With r²SCAN, we obtain for orthorhombic SiS2 in Ibam a density of 1.92 g/cm^3, an energy relative to the most stable decomposition products of -440 meV/atom and an E_coh per atom of 4.28 eV/atom. Experiment gives it a density of 2020 kg/m³, or 2.02 g/cm³ (298 K) and a cohesive energy of 4.21 eV per atom (heats of formation).
With DD-r²SCANH with spin-orbit coupling, we obtain for GaCuCl4 in P-42c, no. 112 a computed band gap of 8.3 eV.
Calculations on B33 NiZr with r²SCAN yield a formation energy from the elements of -0.5 eV/atom. Experimentally, it has a formation enthalpy of -97.1 kJ/mol (powder, calorimetry).
With r²SCAN+rVV10, we obtain for the (001) surface of AgPb2Se6 in I4/mcm an E_vac − EF of 5.1 eV.
Calculations on Si impurity in strained Ge(001) under Sb (ε = −3%, Δμ_Sb = −0.12 eV) with our DFT code (LDA) yield a γ_surf of 0.513 J/m^2, a separation from the nearest phase boundary of 0.52 eV and an E_seg of 0.0532 eV.
Calculations on the (111) surface plane of TiZrAs in P4/nmm, no. 129 with PBE yield a surface energy per unit area of 1.6 J/m^2.
Calculations on CuGdSi in P-6m2, no. 187 (face: (0 0 1)) with PET-OMat, on slabs that it relaxed and DFT didn't yield a Wulff-averaged surface energy from slabs optimized solely with a machine-learned force field of 1.11 J/m^2, a surface area contribution of the main facet family to the equilibrium morphology (slabs optimised with an ML potential alone) of 82 %, a flatness of the equilibrium crystal shape from slabs relaxed only with a machine-learned interatomic potential of 1.14, a Wulff shape elongation (slabs relaxed with an MLIP only) of 1, an ECS sphericity from surface slabs optimised with an ML potential alone of 0.92 and a fraction of the equilibrium crystal shape covered by {001} facets, from slabs relaxed only with a machine-learned potential of 2 %.
With r²SCAN, we obtain for ZnPb2F6 in P42/ncm, no. 138 a net spin moment of 0.0 μB per atom.
Calculations on LaNaS2 in I41/amd, no. 141 with HSE06 yield a computed Eg (direct) of 3.31 eV.
Calculations on BaCaTi2O6 in R3m with HSE06 yield a computed Eg (direct) of 3.87 eV.
Calculations on skutterudite Pt4NdGe12 with r²SCAN yield a formation energy from the elements of -0.4 eV/atom.
With r²SCAN, we obtain for Ni2KAs2 in I4/mmm, no. 139 a computed band gap of 0.0 eV.
Calculations on Ni2Y3B2N3 in I4/mmm, no. 139 with r²SCAN yield a cell volume per atom of 12 Å³ per atom.
With optB86b-vdW, we obtain for GaTl5S4 in P-1, no. 2 a density of 7.33 g/cm^3 and an energy relative to the most stable decomposition products of 21 meV/atom.
With VASP (PBEsol with hybrid band edges), we obtain for Na-doped Cu2O (10^15 cm⁻³) grown at 780 °C with an anion share of 0.5 a common logarithm of the compensating charge per cubic centimetre of 18.71.
With PBE, we obtain for Au5Ba4Cs in Cmcm, no. 63 a cell volume per atom of 36 Å³ per atom.